DFT results

When NaMnO(PO4) (C2/c) is calculated with DFT (r2SCAN), the heat of formation is -2.3 eV atom⁻¹.
In experiments on Cu2MgSiSe4 (Pmn21), the volume is 21.98 Å³/atom (293 K, diffraction). When wurtz-stannite Cu2MgSiSe4 is calculated with DFT (PBE), the cell volume per atom is 23 Å³/atom.
Experimentally, WOCl2 (phase not stated) has a formation enthalpy of -648 kJ/mol (298 K). We ran DFT (r2SCAN) on WOCl2 (tungsten oxydichloride) (I41/amd) and found that its heat of formation is -1.4 eV atom⁻¹.
We ran DFT (PBE) on LaAuBi (P63/mmc) (no spin) and found that its density ρ is 10.42 g/cc, its cohesive energy per atom is 4.11 eV atom⁻¹ and its density of states at the Fermi level is 0.06 per eV per atom.
When Rb2TlInTe4 (I-4) is calculated with r²SCAN+rVV10, the heat of formation is -0.7 eV atom⁻¹.
We ran DFT (PBE) on WRe2 (P6/mmm) and found that its cell volume per atom is 16 Å³/atom.
We ran DFT (PBEsol) on Rb3(OH)3·2H2O (Pm) and found that its magnetic moment is 0.0 Bohr magnetons per atom.
We ran DFT (HSE06) on NaLiMnO2 (P-4m2) (start: HSE06) and found that its Eg (HSE06 starting point for G₀W₀) is 2.10 eV.
When Sc2Zr2NS3 (R3m) is calculated with DFT (r2SCAN), the G is 98 GPa and the Young's modulus is 240 GPa.
We ran r²SCAN+rVV10 on FrCs3Cl4 (Pm-3m) and found that its magnetic moment is 0.0 Bohr magnetons per atom.
When W3Mo2Re2C7 (C2) is calculated with DFT (PBE), the density ρ is 13.77 g/cc, the signed distance to the hull of all other phases (positive above) is 18 meV/atom, the cohesive energy per atom is 7.84 eV atom⁻¹ and the density of states at the Fermi level is 0.19 per eV per atom.
We ran DFT (r2SCAN) on EuMgF4 (Cmcm) (remark: the magnetic order is undecided) and found that its largest site-resolved magnetic moment is 6.80 μB, its μ0M is 1.01 T and its energy advantage of parallel spin alignment over the best alternative arrangement is 0.0 meV per magnetic atom.